{"compound": "Sc3Cu2Zn", "space_group": "P4/mmm", "system": "ε_[110] = +1%, uniaxial", "method": "r²SCAN", "lattice parameter a [angstrom]": 3.267, "lattice parameter c [angstrom]": 9.860, "density [g/cm³]": 5.166, "mean NN distance [angstrom]": 2.805, "d_min(Cu–first shell) [angstrom]": 2.784, "longest Cu bond length in the first coordination shell [angstrom]": 2.842}
{"compound": "ZrPt2Ni", "space_group": "P4/mmm", "method": "PBEsol", "remark": "without LO-TO splitting", "highest phonon wavenumber at q = 0 (without LO–TO splitting) [1/cm]": 203}
{"compound": "HgPbSe2", "space_group": "P-4m2", "system": "+2% biaxial strain in the (110) plane", "method": "PET-OMat-S (machine-learned potential)", "strain energy [meV atom⁻¹]": 1.695, "average in-plane stress (tensile positive) [GPa]": 0.348}
{"compound": "Hf2TiTe6", "space_group": "P-3m1", "method": "rVV10", "C33 [GPa]": 44.04, "C44 [GPa]": 14.67, "νH": 0.237}
{"compound": "HgZn3Se3Te", "space_group": "Pmm2", "method": "HSE06", "cell volume per atom [Å^3/atom]": 26.1}
{"compound": "MoN", "space_group": "P63/mmc", "method": "MS-PBEl", "electronic density of states near the Fermi level (within about 0.2 eV) [states/eV per atom]": 0.356}
{"compound": "rhombohedral LaFeO3", "space_group": "R-3c", "method": "PET-OMat-S (machine-learned potential)", "cell volume per atom [Å^3/atom]": 12.5, "lab value": "LaFeO3 (Pnma): volume 12.10 Å³/atom (50 K, diffraction)"}
{"compound": "Hg2MgSSe2", "space_group": "P3m1", "method": "r²SCAN", "remark": "doubtful: the gap is so narrow that the bands may be crossed or inverted", "calculated smallest direct gap [eV]": 0.045}
{"compound": "CuInTeS", "space_group": "Cc", "method": "PBEsol", "density [g/cm³]": 5.658, "mean NN distance [angstrom]": 2.405, "lattice parameter a [angstrom]": 8.239, "lattice constant b [angstrom]": 8.243, "lattice parameter c [angstrom]": 7.144, "lattice parameter β (conventional cell) [deg]": 125.1}
{"compound": "Cu3Ni", "space_group": "Pmm2", "system": "fixed Cu3Al cell", "method": "MS-PBEl", "electronic density of states near the Fermi level (within about 0.2 eV) [states/eV per atom]": 0.510, "Fermi-surface average of vF [10⁵ m/s]": 4.472}
{"compound": "ordered NbSe0.75S0.25", "space_group": "P-6m2", "system": "at a pressure of 10 GPa", "method": "v2-sregTM", "remark": "doubtful: the average over energy may be far from the value at the Fermi level itself, and can even change the other way", "electronic density of states near the Fermi level (within about 0.2 eV) [states/eV per atom]": 0.500}
{"compound": "CsLiMnTe2", "space_group": "I-4m2", "system": "(001) plane strained biaxially by +1.6%, remaining dimensions unchanged", "method": "HSEsol", "remark": "not the ground state", "lowest optical phonon frequency at Γ (imaginary shown as negative) [1/cm]": 45.23}